GaAl₃N₄ [Cm], ε_biax = -2.25% in the (001) plane, all other strains zero
functional: MACE-MPA-0+D3(BJ) (machine-learned potential)
energy relative to the unstrained cell: 14.93 meV/atom
mean in-plane stress, positive in tension: -10.40 GPa

Sc₄YN₅ [I4/mmm]
functional: PET-OMAD-S (machine-learned potential)
shear modulus (Hill average): 152.4 GPa
Young's modulus (Hill average): 361.2 GPa
elastic constant C11: 397.1 GPa
elastic constant C12: 89.77 GPa
elastic constant C13: 85.19 GPa
elastic constant C33: 404.9 GPa

PtInSn [Pmmn]
functional: r2SCAN
computed band gap: 0.00 eV

ZrAlB₄ [Pmmm], -1% (001) biaxial strain
functional: PBE
longest distance from Zr to its first shell of neighbours: 2.478 Å
strain normal to the (001) plane: 0.412 %

NaCaP [P-62m]
functional: PET-OMAD-S+D3(BJ) (machine-learned potential)
shear modulus (Hill average): 36.70 GPa
Young's modulus (Hill average): 88.01 GPa
elastic constant C11: 92.42 GPa
elastic constant C12: 25.40 GPa
elastic constant C13: 24.60 GPa
elastic constant C33: 105.2 GPa

PdNi₃ [Fm3̄m], under 6 GPa
functional: PBE
volume: 11.8 Å³/atom

HfTiB2 [Pmc21], +1% uniaxial strain along [100]
functional: PBEsol
longest distance from B to its first shell of neighbours: 1.851 Å
mean transverse strain: -0.161 %

rock salt ScSb
functional: PBEsol
volume: 24.5 Å³/atom
measured: volume 24.87 Å³/atom (diffraction)

HfW2MoN4 [P-3m1], -1.5% biaxial strain in the (10-10) plane
functional: AM05
density of states within about 0.2 eV of the Fermi level: 0.349 states/eV per atom

MnHgSSe [P3m1]
functional: PBE
remark: doubtful
density of states within about 0.2 eV of the Fermi level: 0.043 states/eV per atom
spin polarisation near the Fermi level: 45.38 %

rock salt CuO
functional: PBE
remark: doubtful
bulk modulus: 178 GPa

GeSc2Se2Te2 [I-4m2], +1.6% biaxial strain in the (001) plane
functional: r2SCAN
lattice constant a: 5.762 Å
lattice constant c: 11.54 Å
density: 4.990 g/cm³
mean distance to the nearest neighbour: 2.799 Å
shortest distance from Te to its first shell of neighbours: 2.839 Å
longest distance from Te to its first shell of neighbours: 2.931 Å